First-principles data

Experimentally, Mg0.5Zn0.5O (alloy) has a band gap of 4.5 eV (film). At the revTPSS level, ordered Mg0.5Zn0.5O (space group P3m1, no. 156) shows a theoretical electronic band gap of 1.73 eV.
According to HSE06@PBE, Mg2OsH6 (space group Fm-3m) has a theoretical electronic band gap of 4.62 eV.
According to LAK, TaWO4 (space group P-421m, no. 113) (+3% uniaxial strain along [100]) has a theoretical electronic band gap of 0.00 eV.
At the DFT-PBEsol level, spinel Co2TiO4 (space group Fd-3m, no. 227) shows a theoretical electronic band gap of 0.00 eV.
At the WC level, Si6C5Ge (space group Cm) (-4.5% biaxial strain in the (010) plane) shows a theoretical electronic band gap of 0.00 eV.
At the DFT-PBEsol level, TaNiAl2 (space group Fm-3m, no. 225) shows a theoretical electronic band gap of 0.00 eV.
Measurements on BN (hexagonal, P63/mmc) at ambient pressure find a band gap of 6.4 eV (approximate). According to rev-vdW-DF2, h-BN (space group P63/mmc) (at 3 GPa) has a theoretical electronic band gap of 3.15 eV.
According to DFT-PBE, TiCoNiSi6 (space group I4mm, no. 107) (+1.5% uniaxial strain along [100]) has a theoretical electronic band gap of 0.00 eV.
In the lab, unstrained TiO2 (rutile, P42/mnm) shows a band gap of 3.0 eV. According to hybrid DFT (HSE06), rutile TiO2 (+4.5% uniaxial strain along [110], other dimensions held) has a theoretical electronic band gap of 3.26 eV.
According to DFT-PBE, Na2MnZnSb2 (space group P-4m2) has a theoretical electronic band gap of 0.37 eV.
According to GW (G₀W₀@PBEsol), PbTiO3 (space group Pm-3m, no. 221) (on the lattice of PbHfO3) has a theoretical electronic band gap of 2.58 eV.
At the DFT-PBEsol level, Th3B2C3 (space group P2/m, no. 10) (+1% uniaxial strain along [001]) shows a theoretical electronic band gap of 0.00 eV.
At the DFT-PBE level, RuNbN2 (space group P2/m, no. 10) shows a theoretical electronic band gap of 0.00 eV.
At the hybrid DFT (HSE06) level, Ba2SrTi3O9 (space group P3m1, no. 156) shows a theoretical electronic band gap of 3.84 eV.
Experiment gives PbSe0.5Te0.5 (alloy, Fm-3m) a band gap of 0.3 eV (300 K, optical gap). At the DFT (r2SCAN) level, ordered PbSe0.5Te0.5 (space group Pm, no. 6) shows a theoretical electronic band gap of 0.82 eV.
According to MS2, CrMoB8 (space group C2/m, no. 12) has a theoretical electronic band gap of 0.00 eV.
When unstrained AlSb (zincblende, F-43m) is measured, the band gap is 1.58 eV (300 K). According to GW (G₀W₀@LDA), wurtzite AlSb (space group P63mc, no. 186) (+1.5% biaxial strain in the (0001) plane, other dimensions held) has a theoretical electronic band gap of 1.15 eV.
Experimentally, GaAlO3 (alloy, R-3c) has a band gap of 6.45 eV (film, XPS energy-loss onset). At the GLLB-SC level, β-GaAlO3 (+1.6% uniaxial strain along [100]) shows a theoretical electronic band gap of 6.08 eV.
At the B3LYP level, ordered Cd0.2Mg0.8O (space group I-4m2, no. 119) (+1.6% biaxial strain in the (001) plane) shows a theoretical electronic band gap of 3.78 eV.
According to AM05, B32 LiCd has a theoretical electronic band gap of 0.00 eV.
In experiments on unstrained BaFBr (P4/nmm), the band gap is 8.3 eV (excitation spectrum threshold). At the hybrid DFT (HSE06) level, matlockite-type BaFBr (space group P4/nmm, no. 129) (-1.2% uniaxial strain along [110]) shows a theoretical electronic band gap of 5.99 eV.
According to DFT-PBE, Si5Ge2Sn3 (space group R3m) (-3% biaxial strain in the (0001) plane) has a theoretical electronic band gap of 0.00 eV.
According to DFT (r2SCAN), HfSn2S5Se (space group P3m1) has a theoretical electronic band gap of 1.07 eV.
According to DFT-PBEsol, ordered In0.5Al0.5P0.5As0.5 (space group Pmm2, no. 25) has a theoretical electronic band gap of 1.03 eV.